{"formula": "Fe2SiO3Se", "sg": "Cmcm", "xc": "r2SCAN+rVV10", "largest atom-resolved magnetic moment [Bohr magnetons]": 3.20, "magnetization [T]": 0.00, "energy by which FM order is favored over the best competing order [meV per magnetic atom]": -86}
{"formula": "TaMnSi2", "sg": "Immm", "xc": "r²SCAN", "magnetization M [μ_B/atom]": 0.00}
{"formula": "CsBi2VO6", "sg": "Cc", "xc": "r2SCAN+rVV10", "magnetization M [μ_B/atom]": 0.00}
{"formula": "ordered Hg0.4Cd0.6Se", "sg": "P3121", "xc": "r2SCAN+rVV10", "volume [Å³/atom]": 25.4}
{"formula": "ErHfZnSi2", "sg": "Pmmn", "xc": "r²SCAN", "enthalpy of formation [eV per atom]": -0.71}
{"formula": "SrFe4O7", "sg": "P-31c", "xc": "r2SCANh", "enthalpy of formation [eV per atom]": -2.06}
{"formula": "MgBeTe2", "sg": "I-42d", "xc": "r2SCANh", "theoretical lowest direct bandgap [eV]": 3.03, "crystal density [g/cm³]": 4.33, "energy above the convex hull of competing phases [meV per atom]": 39}
{"formula": "Nd2TiVO6", "sg": "P21/c", "case": "(1 0 -1) surface", "xc": "r²SCAN", "surface formation energy [J/m2]": 1.51}
{"formula": "Cu6NiAl7Te14", "sg": "P-4m2", "case": "u: 6.5, double counting: fixed, bands: pbesol, kelvin: 600", "xc": "PBEsol+DMFT at 600 K with U = 6.5 eV and a fixed double counting", "magnetic-ion contribution to the states at the poorer edge of the DMFT gap (0 if there is no gap or a wide band sets it) [%]": 20}
{"formula": "SrGaO", "sg": "P63/mmc", "xc": "r²SCAN", "magnetization M [μ_B/atom]": 0.00}
{"formula": "ordered Ga0.5Al1.5O3", "sg": "Pc", "case": "non-spin-polarized", "xc": "r²SCAN", "theoretical band gap [eV]": 5.68, "lab value": "Ga0.5Al1.5O3 (alloy, R-3c): band gap = 7.88 eV (film, XPS energy-loss onset)"}
{"formula": "cobalt monosilicide", "sg": "P21/c", "case": "(0 1 1) surface, non-spin-polarized", "xc": "r²SCAN", "surface formation energy [J/m2]": 2.07}
{"formula": "Y4MnN5", "sg": "C2/m", "xc": "r²SCAN", "enthalpy of formation [eV per atom]": -1.68}
{"formula": "SrMg2Ge", "sg": "Cmcm", "xc": "r²SCAN", "volume [Å³/atom]": 25.6}
{"formula": "Fe2CoSi", "sg": "P4/nmm", "xc": "r²SCAN", "volume [Å³/atom]": 10.9}
{"formula": "RaRuO3", "sg": "Pm-3m", "xc": "r²SCAN", "magnetization M [μ_B/atom]": 0.46}
{"formula": "B3C10N3", "sg": "Cm", "xc": "r²SCAN", "bulk elastic modulus [GPa]": 138}
{"formula": "LaWO5", "sg": "Cmcm", "xc": "r2SCAN+rVV10", "crystal density [g/cm³]": 7.29, "energy above the convex hull of competing phases [meV per atom]": 133, "cohesive energy Ec [eV per atom]": 6.57}
{"formula": "manganese gallium nitride", "sg": "Cmcm", "xc": "r²SCAN", "FM stabilisation energy with both spin configurations on a common structure [meV per magnetic atom]": -120.4, "change in the magnetic energy difference (antiparallel minus parallel) per 1% volume increase [meV per magnetic atom]": -6.37, "ratio of magnetic moment magnitudes, parallel to antiparallel spin order": 0.95}
{"formula": "NaFeSiBO6", "sg": "P21", "xc": "r²SCAN", "elastic shear modulus [GPa]": 76, "elastic modulus [GPa]": 192}
{"formula": "Sc6FeTe2", "sg": "P-62m", "xc": "r²SCAN", "crystal density [g/cm³]": 4.86, "energy above the convex hull of competing phases [meV per atom]": -5, "cohesive energy Ec [eV per atom]": 4.36, "total DOS at the Fermi energy [per eV per atom]": 0.84}
{"formula": "Sr2P", "sg": "I4/mmm", "xc": "r²SCAN", "crystal density [g/cm³]": 3.68, "cohesive energy Ec [eV per atom]": 3.28, "total DOS at the Fermi energy [per eV per atom]": 0.252}
{"formula": "RbCuCoO2", "sg": "Fmmm", "xc": "r2SCAN+U", "enthalpy of formation [eV per atom]": -1.09}
{"formula": "AuSiNS", "sg": "C2/c", "xc": "r2SCAN+rVV10", "volume [Å³/atom]": 16.8}